Computed values

HSE06 gives Mo1 O33 Ta12 (C2) a calculated band-gap energy of 3.81 eV.

r²SCAN gives rhombohedral K₂Sn₂O₃ (R3̄m) a mean atomic volume of 21.3 Å³ per atom. Measurements on it find a volume of 21.28 Å³/atom (diffraction).